Calculated properties

LDA gives Au5Pd (P4/mmm) a volume of 16.2 Å³/atom.

GAM predicts that SrMnSn (P4/nmm, tetragonal) (pressurized to 1 GPa) has a volume of 28.9 Å³/atom. Experimentally, SrMnSn (P4/nmm) at ambient pressure has a volume of 28.01 Å³/atom (diffraction).

rev-vdW-DF2 gives 2H-tungsten diselenide (shear strain of +2.25% between the [11-20] and [1-100] directions) a computed band gap of 0.93 eV. When WSe2 (P63/mmc) is measured, the band gap is 1.2 eV (n-type).

r2SCAN+rVV10 gives ZrCrSb (Pnma, orthorhombic) (under uniaxial strain of +1.6% in the [010] direction) a net moment of 0.00 μB/atom.

rMS-RPBEl gives YSb2 (P4/nmm, tetragonal) a density of states within about 0.4 eV of the Fermi level of 0.540 states/eV per atom.

HISS gives CeCuHf2N4 (Cmcm) a largest spin moment on one atom of 0.914 μB.

PET-OMat-S (machine-learned potential) predicts that Zr4TaN4 (I4/m, tetragonal) has a bulk modulus of 218 GPa.

PBEsol gives CrAu3 (Pm-3m, cubic) (-2% isotropic strain within the (001) plane) a volume of 16.4 Å³/atom.

r2SCAN predicts that ScNaS2O8 (C2/m, monoclinic) (remark: doubtful) has a mean electron mass of 2.54 m_e.

r2SCAN+rVV10 predicts that Ga2Se2S (R3m) (remark: doubtful: the cells may differ in a second way, such as a distortion that only some of them made, so their differences needn't come from the stated change) has a bulk modulus of 40 GPa.

MACE-MPA-0 (machine-learned potential) gives UB2C (R-3m, rhombohedral) an energy of formation of -0.43 eV/atom.

LDA gives BaInO3 (Pm-3m, cubic) a density of states within about 0.2 eV of the Fermi level of 0.884 states/eV per atom, a shear modulus (Hill average) of 57.80 GPa, a Young's modulus (Hill average) of 150.5 GPa, an elastic constant C11 of 241.6 GPa, an elastic constant C12 of 69.03 GPa and an elastic constant C44 of 43.98 GPa.

r2SCAN gives Na2PdS2 (Cmc21) a hole mass (harmonic mean over directions) of 1.702 m_e.

LDA predicts that C4N5S3 (P-1, triclinic) (pressurized to 6 GPa) has a volume of 10.5 Å³/atom. Experiment gives C4N5S3 (P-1) at ambient pressure a volume of 13.91 Å³/atom (293 K, diffraction).

PBEsol gives B2 TiRu (Pm-3m) a bulk modulus of 235 GPa.

PBEsol gives NiMoH6 (R-3m, rhombohedral) a density of states within about 0.2 eV of the Fermi level of 0.331 states/eV per atom, a shear modulus (Hill average) of 50.37 GPa, a Young's modulus (Hill average) of 137.1 GPa, a Poisson's ratio (Hill average) of 0.361, a longitudinal speed of sound in a polycrystal of 6.232 km/s and a transverse speed of sound in a polycrystal of 2.905 km/s.